Benchmark for RbGdP4O12 (P21/c)

Volume
- calculated, r²SCAN: 13.63 Å³/atom
- expt.: 13.69 Å³/atom (298 K, diffraction)